Computed values

We ran PET-MAD-S 1.6 (machine-learned potential) on Zr2MoWN4 in P-6m2 (3 + 3 superlattice) and found that its volume is 12.8 Å³/atom. We ran SevenNet-l3i5 (machine-learned potential) on ZrWN2 in P-3m1 (1 + 1 superlattice) and found that its volume is 11.4 Å³/atom. We ran PBEsol on In₂Al₂As₂BiSb in Pmm2 (2:2 superlattice) and found that its volume is 29.0 Å³/atom. When Cd4S2TeSe in I-42m is calculated with PBE, the volume is 29.8 Å³/atom. We ran PET-OMAD-S (machine-learned potential) on zinc-blende aluminum phosphide in F4̄3m and found that its volume is 20.5 Å³/atom. We ran GFN1-xTB (tight binding) on CuAu-ordered Ga₂PAs and found that its volume is 23.2 Å³/atom. When GaIn₂P₂As in Imm2 is calculated with PBE, the volume is 25.5 Å³/atom. We ran LDA on WMoO₆ in P2₁/m (2:2 superlattice) and found that its volume is 13.6 Å³/atom. When NbTaK₂O₆ in Fm3̄m (1:1 superlattice) is calculated with PBE, the volume is 13.1 Å³/atom. We ran PET-OMAD-S (machine-learned potential) on α-Ti in P63/mmc and found that its volume is 16.7 Å³/atom. When it is measured, the volume is 17.66 Å³/atom (diffraction). We ran PBE on NbTaLiNaO₆ in R3 (1:1 superlattice) and found that its volume is 11.7 Å³/atom. When SiGeC₆ in P4̄m2 (1:1 superlattice) is calculated with PBEsol, the volume is 8.4 Å³/atom. We ran PBEsol on Mg₃AsP in Cmme (1:1 superlattice) and found that its volume is 22.4 Å³/atom. We ran MACE-MPA-0 (machine-learned potential) on K4Cl2IBr in P2/c (2 + 2 superlattice) and found that its volume is 37.0 Å³/atom. We ran PBEsol on Al₂AsP in P4̄m2 (1:1 superlattice) and found that its volume is 21.7 Å³/atom. We ran PBEsol on BiIn₂SbS₄ in C2/m and found that its volume is 24.1 Å³/atom.